compound, symmetry, system, measured, functional, remark, result
ScTiTa₂O₈, #3, with the lattice vectors of LuScTa₂O₈, -, hybrid DFT (HSE06), -, computed band gap 2.46 eV
MgZrCuRh, P-42m, -, -, MACE-MPA-0 (machine-learned potential), without LO-TO splitting, highest phonon wavenumber at q = 0 (without LO–TO splitting) 264 cm^-1
TiNiAl₆, #5, -, -, DFT (r2SCAN), -, E_f -0.31 eV per atom
K2SrTa2O7, I4/mmm, -, volume = 14.42 Å³/atom (diffraction), PET-MAD-S 1.6 (machine-learned potential), -, volume 14.4 Å³/atom